When Ba2SnAl in No. 160 is calculated with r²SCAN, the cell volume per atom is 43.8 A^3/atom.

We ran rev-vdW-DF2 on HfSn4Se10 in No. 164 (-1% biaxial strain in the (0001) plane) and found that its cell volume per atom is 25.8 A^3/atom.

When Ca2CdPSb in No. 36 (-1% uniaxial strain along [100]) is calculated with PBEsol, the cell volume per atom is 25.9 A^3/atom.

When AgCu4NiSn2 in Pmm2 (-1% uniaxial strain along [010]) is calculated with PBEsol, the cell volume per atom is 14.3 A^3/atom.

When Ta4Mo3 in No. 139 (+2% uniaxial strain along [100]) is calculated with PBEsol, the cell volume per atom is 16.6 A^3/atom.

When Ru5Ge in No. 65 is calculated with r²SCAN, the cell volume per atom is 13.8 A^3/atom.

We ran PBEsol on CrCo5 in No. 123 and found that its cell volume per atom is 10.4 A^3/atom.

We ran PBEsol on Y8CoAg2 in C2/m (+1.5% uniaxial strain along [001]) and found that its cell volume per atom is 25.6 A^3/atom.

When ZnAl4As4S in No. 160 (-1.2% biaxial strain in the (0001) plane) is calculated with MACE-MPA-0+D3(BJ) (machine-learned potential), the cell volume per atom is 21.8 A^3/atom.

When Sc4CoCu3 in P4/mmm (-1.2% biaxial strain in the (001) plane) is calculated with PBEsol, the cell volume per atom is 15.9 A^3/atom.

We ran PET-OMat-S (machine-learned potential) on Pt2AgAuGa4 in Pm (+2% biaxial strain in the (010) plane) and found that its cell volume per atom is 17.5 A^3/atom.

We ran MACE-MPA-0 (machine-learned potential) on SrPtPb in No. 187 and found that its cell volume per atom is 27.6 A^3/atom.

We ran rev-vdW-DF2 on ZnGa2S4 in P-3m1 (at 8 GPa) and found that its cell volume per atom is 18.0 A^3/atom.

When ZnHg4S2Se3 in No. 119 is calculated with r²SCAN, the cell volume per atom is 26.7 A^3/atom.

We ran LDA on Ti5Mo in No. 164 and found that its cell volume per atom is 15.5 A^3/atom.

When MgGeSe2 in No. 123 is calculated with PET-MAD-S 1.6 (machine-learned potential), the cell volume per atom is 21.6 A^3/atom.

We ran HSE06 on NaZrPO5 in No. 15 and found that its cell volume per atom is 12.9 A^3/atom.

When Sn2GeSiO8 in I-4 is calculated with PBEsol, the cell volume per atom is 10.1 A^3/atom.

When Fe2Se3 in No. 148 is calculated with PBEsol, the cell volume per atom is 16.1 A^3/atom.

When Li3NbS2Se2 in No. 35 is calculated with HSE06, the cell volume per atom is 29.5 A^3/atom.

We ran PBEsol on HfNb6C2N5 in No. 44 and found that its cell volume per atom is 10.8 A^3/atom.

We ran PET-MAD-S 1.6 (machine-learned potential) on Y4Ag3Hg in No. 123 and found that its cell volume per atom is 24.4 A^3/atom.

When PbH4 in No. 217 is calculated with MACE-MPA-0+D3(BJ) (machine-learned potential), the cell volume per atom is 20.0 A^3/atom.

We ran PET-OMat-S (machine-learned potential) on half-Heusler NiMnSb in No. 216 (+2.25% biaxial strain in the (001) plane) and found that its cell volume per atom is 17.7 A^3/atom. In the lab, unstrained NiMnSb (F-43m) shows a volume of 17.23 Å³/atom (diffraction).